Simulation summary

Calculations on Ca3Bi2Se6 (#166) with r²SCAN+rVV10 yield a mean electron effective mass of 0.29 electron masses.
Calculations on AuSn2 (#58) ((010) biaxial strain, ε = +3%) with r2SCAN yield a longest distance from Au to its first shell of neighbours of 2.769 Å and a strain normal to the (010) plane of -3.724 %.
Calculations on ordered In0.75Al0.25P0.5As0.5 (#38) (uniaxially strained by +1% along [001]) with DD-r²SCANH yield a calculated smallest direct gap of 1.447 eV.
Calculations on Mg2Cd4ZnS7 (#160) with PET-MAD-S 1.6+D3(BJ) (machine-learned potential) yield an elastic constant C44 of 15.51 GPa, a Poisson's ratio (Hill average) of 0.370, a longitudinal speed of sound in a polycrystal of 4.648 km/s, a transverse speed of sound in a polycrystal of 2.112 km/s and an elastic Debye temperature of 248.0 K.
With HSE06, we obtain for magnesium tungstate (#88) a mean electron effective mass of 1.19 electron masses.
Calculations on TaCu (#129) with HSE06 (remark: without LO-TO splitting) yield a highest zone-center phonon frequency of 202 cm⁻¹.
With r2SCAN, we obtain for GaAl2P2As (#119) ((001) biaxial strain, ε = +1.5%) a strain normal to the (001) plane of -1.403 %.
With r2SCAN, we obtain for CoBi2O6 (#162) (uniaxially strained by +0.8% along [0001]) (remark: without LO-TO splitting) a highest zone-center phonon frequency of 510 cm⁻¹.
With r2SCAN, we obtain for cubic BAs (F-43m) (-2% uniaxial strain along [001]) (remark: without LO-TO splitting) a highest zone-center phonon frequency of 709 cm⁻¹. In the lab, unstrained BAs (zinc blende, F-43m) shows a highest zone-centre phonon of 697.7 cm⁻¹ (single crystal, Raman spectroscopy).
With PBEsol, we obtain for CsNa2TlCl4 (#10) a bulk modulus of 21 GPa.
Calculations on Mn2GaB6 (R-3m) with r2SCAN yield a density of states within about 0.2 eV of the Fermi level of 0.349 states/eV per atom, a spin polarisation near the Fermi level of 20.49 % and a largest spin moment on one atom of 3.564 μB.
Calculations on Ag2CaSnCl6 (#146) with vdW-DF3-opt2 yield a volume of 26 Å³ per atom.
With LDA, we obtain for MgScIrPt (#99) a density of states within about 0.2 eV of the Fermi level of 0.277 states/eV per atom.
Calculations on Sc6Ni2PdZn3 (#65) with BEEF-vdW yield a volume of 18 Å³ per atom.
With MACE-MPA-0 (machine-learned potential), we obtain for Ti6WO12 (#148) a lowest optical phonon at the zone centre (negative if imaginary) of 97.82 cm⁻¹.
With LDA, we obtain for Heusler TiCo2Al (#225) a net magnetic moment of 0.2 μB per atom. Measurements on TiCo2Al (Fm-3m) find a saturation moment per atom of 0.185 μB.